Simulation summary

Task: estimate the PBEsol0 result for alpha-O5V2 [Pmmn, #59] (+1.5% biaxial strain in the (100) plane).
Answer: calculated minimum direct energy gap 4.539 eV
Experiment gives unstrained O5V2 (Pmmn) a smallest direct gap of 2.3 eV (powder, diffuse reflectance).